| Compound | Symmetry | Case | expt. | Functional | Remark | Volume [Å³/atom] |
|---|---|---|---|---|---|---|
| PdRu5GeSi5 | P4mm | - | - | PBEsol | - | 13.4 |
| PbMgF4 | Pmn2_1, orthorhombic | - | - | rev-vdW-DF2 | - | 13.1 |
| Sc2Ni2Sn | P4/mbm | - | volume = 17.00 Å³/atom (diffraction) | PBE | - | 17.2 |
| Ti2SnO6 | C2, monoclinic | - | - | SevenNet-l3i5+D3(BJ) (machine-learned potential) | - | 17.5 |
| Sn3SSeTe | C2, monoclinic | - | - | PBE | - | 28.8 |
| tetragonal perovskite TiBaO3 | - | +1% equibiaxial strain in (100) | unstrained TiBaO3 (P4mm): volume = 12.86 Å³/atom (diffraction) | rigid-ion Morse (force field) | doubtful | 12.9 |
| ordered Sn0.25Si0.25Ge0.5O2 | P-1, triclinic | -0.5% equibiaxial strain in (001) | - | MS2 | - | 9.6 |
| tausonite (TiSrO3) | - | - | volume = 11.91 Å³/atom (diffraction) | revTPSS | - | 12.1 |
| CuK5Sb2 | R-3m, rhombohedral | -1.2% equibiaxial strain in (0001) | - | LDA | - | 32.0 |
| ordered ZnSn0.5Ge0.5N2 | Pc, monoclinic | uniaxially strained by -1% along [100] | - | PBEsol | - | 12.3 |
| CoSc3C4 | Immm, orthorhombic | uniaxially strained by -2% along [100] | unstrained CoSc3C4 (Immm): volume = 11.11 Å³/atom (293 K, diffraction) | PBEsol | - | 10.7 |
| Ru6LaDyC4 | P6/mmm, hexagonal | +2.4% equibiaxial strain in (11-20) | - | PET-OMat-S (machine-learned potential) | - | 13.3 |
| TiSi3O8 | Immm, orthorhombic | - | - | PBE | - | 8.7 |
| ordered Ca0.5Sr0.5NbO3 | Pmm2, orthorhombic | - | - | PBE | - | 13.3 |
| ordered Ta0.5Nb1.5CN | Cm, monoclinic | uniaxially strained by -2% along [010] | - | LDA | - | 12.3 |
| AlN | F-43m, cubic | +0.75% equibiaxial strain in (111) | unstrained AlN (P63mc): volume = 10.43 Å³/atom (diffraction) | PET-MAD-S 1.6 (machine-learned potential) | - | 10.6 |